Simulation summary

At the PBEsol level, CdRh$_{3}$ (P6$_{3}$/mmc) shows a resistivity ρ at 300 K of 30.0 μΩ cm.
According to PBEsol, ordered Mg$_{0.75}$Zn$_{0.25}$O (Pmm2) has a lowest q = 0 optical phonon frequency ν$_{opt}$ (minus sign if imaginary) of 90.79 1/cm, a lattice thermal conductivity at 300 K, averaged over x, y and z of 25.04 W/m·K and a Tr(κ$_{L}$)/3 at 300 K with zero isotopic mass variance of 25.86 W/m·K.
At the LDA level, CGeSn (F222) shows a mean density of states in a window of roughly ±0.4 eV centred on E$_{F}$ of 0.367 states/eV per atom and a highest zone-center phonon frequency of the computed cell of 666.4 1/cm.
At the r2SCAN level, Ta$_{3}$Ti$_{2}$ (I4/mmm) shows a product of resistivity and electron mean free path along the c direction of 7.377 10⁻¹⁶ Ω m².
At the HSE06 level, NiTa2O6 (C2/m) shows a max. atomic spin moment m$_{s}$ of 1.771 μ_B. When NiTa2O6 (P42/mnm) is measured, the ordered moment is 1.6 μB (for Ni, 1.5 K, neutron powder diffraction).
At the HSE06 level, ordered Mg$_{0.5}$Zn$_{0.5}$S$_{0.5}$Se$_{0.5}$ (Pmm2) shows a calculated direct gap E$_{g}$,dir of 3.160 eV.
According to HSEsol+SOC, Ir$_{3}$Mo (P6$_{3}$/mmc) has a mean density of states in a window of roughly ±0.2 eV centred on E$_{F}$ of 0.439 states/eV per atom.
At the PET-OMat-S (machine-learned potential) level, CuNbRh (I4mm) shows a V/N of 14.9 Å3/atom.
According to r²SCAN+SOC, trigonal Al9CuMoW (No. 149) has a mean density of states in a window of roughly ±0.4 eV centred on E$_{F}$ of 0.445 states/eV per atom.
At the ωB97X level, boron nitride (F$\bar{4}$3m) (uniaxial strain ∥ [001]: -1%) shows a calculated E$_{gap}$ of 10.99 eV. Experiment gives unstrained BN (zincblende, F-43m) a band gap of 6.4 eV (300 K, indirect).
At the r2SCAN level, MgAl2O4 spinel (Fd-3m) (+2% uniaxial strain along [110], other dimensions held) shows an average nearest-neighbor distance of 1.926 Å, a d$_{min}$(O–first shell) of 1.920 Å and a maximum first-shell bond length around oxygen of 1.964 Å.
At the HLE16 level, ordered KI$_{0.25}$Cl$_{0.25}$Br$_{0.5}$ (I$\bar{4}$) shows an average electronic part of the relative permittivity of 1.800, a directionally averaged long-wavelength refractive index of 1.342 and a n$_{e}$ − n$_{o}$ of -0.003.
According to SevenNet-l3i5 (machine-learned potential), BaGa$_{2}$LaO$_{6}$ (Fm$\bar{3}$m) has a lowest q = 0 optical phonon frequency ν$_{opt}$ (minus sign if imaginary) of -156.7 1/cm.
According to PBEsol, TiAl (Fd-3m) has a V/N of 16.0 Å3/atom.
According to LDA, RhSbV (F$\bar{4}$3m) has a mean density of states in a window of roughly ±0.2 eV centred on E$_{F}$ of 0.901 states/eV per atom, a ⟨v$_{F}$⟩ of 1.736 10⁵ m/s, a spin polarisation in the vicinity of the Fermi level of 98.17 % and a max. atomic spin moment m$_{s}$ of 1.030 μ_B.
According to SevenNet-l3i5 (machine-learned potential), Cu2Ga2Se3S (C2) (at 4 GPa) has a lowest q = 0 optical phonon frequency ν$_{opt}$ (minus sign if imaginary) of 53.60 1/cm.
At the PBEsol level, SSe$_{2}$Zn$_{3}$ (Cc) shows a V/N of 21.2 Å3/atom.
According to HSE06, Al$_{3}$As$_{5}$B$_{2}$ (R3m) (biaxially strained by -1.2% in the (10$\bar{1}$0) plane) has a c-axis lattice parameter of 46.36 Å, a mass density of 4.221 g/cm3, an average nearest-neighbor distance of 2.225 Å, a d$_{min}$(B–first shell) of 2.048 Å, a maximum first-shell bond length around boron of 2.272 Å and an ε$_{⊥}$ (normal to the (10$\bar{1}$0) plane) of 0.699 %.
According to r²SCAN+rVV10, wurtzite magnesium telluride has a V/N of 33.4 Å3/atom. Experiment gives it a volume of 33.00 Å³/atom (diffraction).
According to HSE06, CoCu$_{2}$ (P$\bar{3}$m1) has a calculated E$_{gap}$ of 0.00 eV.
According to HSE06, CdZn2Se3 (P3m1) (at 1.5 GPa) has a V/N of 24.4 Å3/atom.
According to PBEsol, Al$_{3}$B$_{2}$N$_{5}$ (R3m) has a V/N of 8.7 Å3/atom.
At the HSE06 level, Co$_{2}$NiPt$_{5}$ (I4/mmm) shows a formation energy of -0.43 eV/atom.
According to PBEsol, BaCdHP (P6$_{3}$mc) has a conduction-band effective mass of 0.37 m_0.